Simulation summary

[PBEsol] ordered YSc2.5Ga0.5N4 (space group P4/mmm), -2% biaxial strain in the (001) plane (remark: without LO-TO splitting): highest zone-center phonon = 601 cm-1
[MACE-MPA-0 (machine-learned potential)] AlMo2Ru (space group Fm-3m) (remark: without LO-TO splitting): highest zone-center phonon = 306 cm-1
[PBEsol] ordered Sn0.2Si0.8C (space group P3m1), -0.8% biaxial strain in the (0001) plane (remark: without LO-TO splitting): highest zone-center phonon = 924 cm-1
[PET-OMat-S (machine-learned potential)] LaF3 (space group Pnma), +1% uniaxial strain along [100] (remark: without LO-TO splitting): highest zone-center phonon = 432 cm-1
[SevenNet-0 (machine-learned potential)] ordered Mg0.5Hg0.5Se0.5Te0.5 (space group R3m) (remark: without LO-TO splitting): highest zone-center phonon = 228 cm-1
[SevenNet-l3i5 (machine-learned potential)] PdTiGe (space group P4/nmm) (remark: without LO-TO splitting): highest zone-center phonon = 249 cm-1
[AM05] alpha-Sn (space group Fd-3m) (remark: without LO-TO splitting): highest zone-center phonon = 181 cm-1 [experiment: Sn (diamond cubic (alpha-Sn), Fd-3m): highest zone-centre phonon = 198 cm⁻¹ (film, 300 K, Raman spectroscopy)]
[PET-OMat-S (machine-learned potential)] Al2Ru (space group I4/mmm) (remark: without LO-TO splitting): highest zone-center phonon = 433 cm-1
[PBE+D3(BJ)] ordered Sn0.5Ge0.5SSe (space group Pm), +1.6% uniaxial strain along [001] (remark: without LO-TO splitting): highest zone-center phonon = 324 cm-1
[PBEsol] WO3 (space group Pm-3m), -1.6% uniaxial strain along [001] (remark: without LO-TO splitting): highest zone-center phonon = 641 cm-1
[revPBE] ordered CuTe0.5Se0.5 (space group P-6m2), -2% biaxial strain in the (0001) plane (remark: without LO-TO splitting): highest zone-center phonon = 157 cm-1
[vdW-DF-cx] rock-salt HfB (space group Fm-3m) (remark: without LO-TO splitting): highest zone-center phonon = 468 cm-1
[Stillinger-Weber (force field)] ordered Cd0.75Zn0.25Se (space group Pm), at 8 GPa (remark: without LO-TO splitting): highest zone-center phonon = 342 cm-1
[PBEsol] Mg2C (space group Fm-3m) (remark: without LO-TO splitting): highest zone-center phonon = 406 cm-1
[EAM (force field)] Cu5Ni4Co (space group P-6m2) (remark: without LO-TO splitting): highest zone-center phonon = 286 cm-1
[PET-MAD-S 1.6 (machine-learned potential)] PdBa2H6 (space group Cmce) (remark: without LO-TO splitting): highest zone-center phonon = 1788 cm-1
[PET-OMAD-S (machine-learned potential)] CsAsCl4 (space group Cmmm) (remark: without LO-TO splitting): highest zone-center phonon = 273 cm-1
[PBEsol] InHF2 (space group P4/mmm), +3% biaxial strain in the (001) plane (remark: without LO-TO splitting): highest zone-center phonon = 1822 cm-1
[PET-MAD-S 1.6 (machine-learned potential)] chalcopyrite SnZnSb2, +0.8% uniaxial strain along [001] (remark: without LO-TO splitting): highest zone-center phonon = 204 cm-1
[PBEsol] PtPdSe2S2, ultrathin sheet, +1.5% uniaxial strain along a shortest lattice vector (remark: without LO-TO splitting): highest zone-center phonon = 420 cm-1
[MACE-MPA-0 (machine-learned potential)] MnMoS3 (space group P21/m) (remark: not the ground state; without LO-TO splitting): highest zone-center phonon = 420 cm-1
[PBEsol] NbSnGe2 (space group P-4m2) (remark: without LO-TO splitting): highest zone-center phonon = 271 cm-1
[PET-OMAD-S (machine-learned potential)] InGaAsBi (space group Pmm2) (remark: without LO-TO splitting): highest zone-center phonon = 210 cm-1
[SevenNet-0 (machine-learned potential)] CuScF4 (space group R-3m) (remark: without LO-TO splitting): highest zone-center phonon = 429 cm-1